First-principles data

compound & symmetry & case & measured & theory & remark & result \\
\hline
B2 TiCo & Pm-3m & - & shear modulus = 54 GPa, Young's modulus = 143 GPa & r2SCAN meta-GGA & - & G-modulus 90 GPa; Young modulus 226 GPa \\
Ni$_{2}$BeZn & #123 & partner: GaN(10-10) & - & r2SCAN with HSE06's edges & - & r2SCAN electron SBH in contact with GaN(10−10) using band edges from HSE06 1.50 eV; r2SCAN hole SBH in contact with GaN(10−10) using band edges from HSE06 1.70 eV \\
Pm-3m NbIr3(100) on Pnma CaZrO3(010) & - & - & - & r2SCAN+rVV10 with HSE06 band edges & this method failed a lab check: a barrier's change between two metals on one substrate & barrier height Φ$_{Bn}$ 2.05 eV; barrier height Φ$_{Bp}$ 3.58 eV \\
Zr$_{3}$BeB$_{5}$ & #189 & - & - & r2SCAN meta-GGA & - & cell volume per atom 11 Å^3/atom \\
tetragonal tin dioxide (100)/trigonal tin disulfide (0001) & - & - & - & r2SCAN+rVV10 & - & work per unit area to separate the interface into two free surfaces 0.303 J/m^2; shortest nearest-neighbour distance across the interface 3.02 Å; interfacial dipole 0.329 eV \\
monoclinic CuAl (10-1)/hexagonal gallium nitride (10-10) & - & - & - & r2SCAN+rVV10 & - & shortest nearest-neighbour distance across the interface 1.82 Å; interfacial dipole -0.0119 eV \\
Mn$_{2}$WAl & #225 & - & - & r2SCAN meta-GGA & - & ΔE$_{f}$ -0.1 eV/atom \\
trichromium silicide in contact with beryllium telluride (110) & - & - & - & r2SCAN with HSE06 band edges & this method failed a lab check: a barrier's change between two contacts on one III–V crystal; this method failed a lab check: a barrier's change between two nitrides or other such compounds on Si or Ge & barrier height Φ$_{Bn}$ 2.01 eV; barrier height Φ$_{Bp}$ 0.396 eV \\
trigonal silicon ditelluride (01-11)/orthorhombic gadolinium aluminate (100) & - & - & - & r2SCAN+rVV10 & this method failed a lab check: work of separation & work per unit area to separate the interface into two free surfaces 0.852 J/m^2 \\
I41/amd MoB(001) on I4/mmm SnF4(001), fit 2 & - & - & - & r2SCAN+rVV10 & - & shortest nearest-neighbour distance across the interface 2.18 Å; interfacial dipole -2.29 eV \\
fcc aluminum (100)/monoclinic LSO (10-1) & - & - & - & r2SCAN+rVV10 & - & shortest nearest-neighbour distance across the interface 1.88 Å; interfacial dipole 1.06 eV \\
cubic barium zirconate (100)/monoclinic arsenic triselenide (010) & - & - & - & r2SCAN+rVV10 & - & work per unit area to separate the interface into two free surfaces 0.516 J/m^2; shortest nearest-neighbour distance across the interface 2.82 Å; interfacial dipole 0.0958 eV \\
Na$_{3}$CuTa$_{4}$O$_{12}$(001) slab & #115 & - & - & r2SCAN meta-GGA & may be polar & E$_{surf}$ 1.3 J/m^2 \\
I-42d CuGaS2(110) on Fd-3m Si(110) & - & - & - & r2SCAN+rVV10 & - & work per unit area to separate the interface into two free surfaces 2.15 J/m^2; shortest nearest-neighbour distance across the interface 2.23 Å; interfacial dipole -0.189 eV \\
MnV3N4 & Pm-3m & - & - & r2SCAN meta-GGA & - & cell volume per atom 9 Å^3/atom \\
P42/mnm MgF2(110) on Imma Zn2SnO4(100) [spinel (110)], fit 2 & - & - & - & r2SCAN+rVV10 with HSE06 band edges & - & band offset VBM(MgF$_{2}$) − VBM(Zn$_{2}$SnO$_{4}$) -3.86 eV; band offset CBM(MgF$_{2}$) − CBM(Zn$_{2}$SnO$_{4}$) 2.96 eV \\
PbY2HfTa2O12 & P2/c & - & - & r2SCAN meta-GGA & - & net magnetization 0.0 Bohr magnetons per atom \\
L12 VRh$_{3}$ (100) deposited on hexagonal gallium nitride (11-20) & - & - & - & r2SCAN+rVV10 with HSE06 band edges & this method failed a lab check: a barrier's change between two metals on one substrate & barrier height Φ$_{Bn}$ 1.06 eV; barrier height Φ$_{Bp}$ 2.14 eV \\
α-ZrSi & Pnma & - & formation enthalpy = -37 kcal/mol (FeB type, 298 K) & r2SCAN meta-GGA & - & ΔE$_{f}$ -1.0 eV/atom \\
La$_{2}$NBr & #166 & - & - & r2SCAN+rVV10 & the crystal is unstable & energy liberated by reaction with solid Al 0.77 eV per Al atom \\
cubic titanium carbide (100)/hexagonal aluminum nitride (10-10) & - & - & - & r2SCAN+rVV10 & - & shortest nearest-neighbour distance across the interface 1.55 Å; interfacial dipole 0.665 eV \\
In$_{x}$Ga$_{1-x}$As (x = 0.375)/Al$_{x}$Ga$_{1-x}$As (x = 0.375) heterostructure (substrate: In$_{0.125}$Al$_{0.875}$As(001)) & - & - & - & HSE06 with spin–orbit coupling & - & band offset CBM(Al$_{0.375}$Ga$_{0.625}$As) − CBM(In$_{0.375}$Ga$_{0.625}$As) 0.594 eV; band offset VBM(In$_{0.375}$Ga$_{0.625}$As) − VBM(Al$_{0.375}$Ga$_{0.625}$As) 0.273 eV; calculated band gap E$_{g}$ of In$_{0.375}$Ga$_{0.625}$As 0.788 eV; calculated band gap E$_{g}$ of Al$_{0.375}$Ga$_{0.625}$As 1.66 eV \\
body-centered tetragonal indium (001)/defect chalcopyrite zinc indium selenide (100) & - & - & - & r2SCAN+rVV10 & this method failed a lab check: work of separation & work per unit area to separate the interface into two free surfaces 0.566 J/m^2 \\
terbium in contact with cadmium selenide (10-10) & - & - & - & r2SCAN meta-GGA & - & interfacial energy -3.11 J/m^2 \\
In$_{0.3125}$Ga$_{0.6875}$As$_{0.75}$Sb$_{0.25}$/In$_{0.1875}$Al$_{0.75}$Ga$_{0.0625}$As$_{0.6875}$Sb$_{0.3125}$ heterostructure (substrate: InP(001)) & - & - & - & HSE06 with spin–orbit coupling & - & band offset CBM(In$_{0.1875}$Al$_{0.75}$Ga$_{0.0625}$As$_{0.6875}$Sb$_{0.3125}$) − CBM(In$_{0.3125}$Ga$_{0.6875}$As$_{0.75}$Sb$_{0.25}$) 0.833 eV; band offset VBM(In$_{0.3125}$Ga$_{0.6875}$As$_{0.75}$Sb$_{0.25}$) − VBM(In$_{0.1875}$Al$_{0.75}$Ga$_{0.0625}$As$_{0.6875}$Sb$_{0.3125}$) 0.287 eV; calculated band gap E$_{g}$ of In$_{0.3125}$Ga$_{0.6875}$As$_{0.75}$Sb$_{0.25}$ 0.495 eV; calculated band gap E$_{g}$ of In$_{0.1875}$Al$_{0.75}$Ga$_{0.0625}$As$_{0.6875}$Sb$_{0.3125}$ 1.61 eV \\
In$_{4}$GaN$_{5}$ & #4 & - & - & HSE06 with spin-orbit coupling where it matters, at 300 K & - & HSE06 electron DOS mass 0.10 m₀ \\
tetragonal tantalum dioxide (100) deposited on rhombohedral alumina (0001) & - & - & - & r2SCAN+rVV10 with HSE06 band edges & this method failed a lab check: a barrier's change between two metals on one substrate & barrier height Φ$_{Bn}$ 5.82 eV; barrier height Φ$_{Bp}$ 2.38 eV \\
europium in contact with cadmium selenide (0001) & - & - & - & r2SCAN meta-GGA & - & interfacial energy -3.94 J/m^2 \\
fcc platinum (100) deposited on monoclinic Ga$_{4}$GeO$_{8}$ (20-1) & - & - & - & r2SCAN+rVV10 with HSE06 band edges & this method failed a lab check: a barrier's change between two metals on one substrate & barrier height Φ$_{Bn}$ -0.0972 eV; barrier height Φ$_{Bp}$ 4.35 eV \\
cubic TmAu (110) deposited on spinel zinc chromite (110) & - & - & - & r2SCAN+rVV10 with HSE06 band edges & this method failed a lab check: a barrier's change between two metals on one substrate; 4f levels left out & barrier height Φ$_{Bn}$ 1.73 eV; barrier height Φ$_{Bp}$ 2.52 eV \\
TlY2Ta3O12 & P2/c & - & - & r2SCAN meta-GGA & - & ΔE$_{f}$ -3.1 eV/atom \\
CsCl-type NdCd (110)/cubic sodium chloride (100), lattice match 2 & - & - & - & r2SCAN+rVV10 & - & shortest nearest-neighbour distance across the interface 3.16 Å; interfacial dipole 1.24 eV \\